crystal & symmetry & case & functional & remark & enthalpy of formation [eV atom⁻¹] & measured \\
\hline
InGa₃Se₄ & P3m1, No. 156 & - & PBE+D3(BJ) & - & -0.52 & - \\
KAuC₂N₂ & R3̄, No. 148 & - & LDA & doubtful: it includes the strain energy of another functional's geometry & -0.01 & - \\
IrPtGeSi & Pmn2₁, No. 31 & - & PET-OMat-S (machine-learned potential) & - & -0.56 & - \\
Pb₄FeRuTa₂O₁₂ & I4/mmm, No. 139 & - & PBEsol & - & -1.75 & - \\
NbNiCu₂ & F4̄3m, No. 216 & - & PET-OMat-S (machine-learned potential) & - & 0.02 & - \\
SnPtTe₄ & P3̄m1, No. 164 & - & LDA & - & -0.23 & - \\
CuInO₂ (copper indium oxide) & P4mm, No. 99 & - & SevenNet-l3i5 (machine-learned potential) & - & -0.77 & - \\
cubic barium zirconate & - & input structure in space group P4mm & LDA & doubtful: it includes the strain energy of another functional's geometry & -3.82 & formation enthalpy = -1780 kJ/mol (298 K, Barin's thermochemical tables) \\
Al3PSb2 & I-4m2 & - & SevenNet-0 (machine-learned potential) & - & -0.28 & - \\
GeSc2SeTe3 & Imm2 & - & LDA & - & -0.93 & - \\
P₂Se₃ (diphosphorus triselenide) & Pnma, No. 62 & - & LDA & doubtful: it includes the strain energy of another functional's geometry & 0.01 & - \\
PtIn₄ & Im3̄m, No. 229 & - & LDA & - & -0.08 & - \\
Zr₉V₄Rh & P6₃/mmc, No. 194 & - & PBE & - & -0.08 & - \\
KNaGa₂O₄ & P1̄, No. 2 & - & SevenNet-0 (machine-learned potential) & - & -1.75 & - \\
PbZnSe₂ & I4/mcm, No. 140 & - & PBE & - & -0.48 & - \\
GeSiO4 & Cmmm & - & PBE & - & -2.09 & - \\
Ho₂TbCr₂Ge₂ & Pbcm, No. 57 & - & PBE & - & -0.31 & - \\
In₅BN₆ & P3m1, No. 156 & - & PBEsol & - & 0.08 & - \\
GePbCSn & P3m1 & - & SevenNet-l3i5 (machine-learned potential) & - & 0.71 & - \\
TaSiGe2 & P3m1 & - & PBEsol & - & 0.63 & - \\
CaLuNH₂ & P6̄m2, No. 187 & - & rev-vdW-DF2 & - & -0.40 & - \\
HfTa₃Si₄ & Pmm2, No. 25 & - & LAK & doubtful: it includes the strain energy of another functional's geometry & -0.20 & - \\
HfTiNb₂O₈ & I4̄2m, No. 121 & - & PBEsol & - & -2.89 & - \\
HfTa₂C₃ & Cmcm, No. 63 & - & PET-MAD-S 1.6 (machine-learned potential) & - & -0.87 & - \\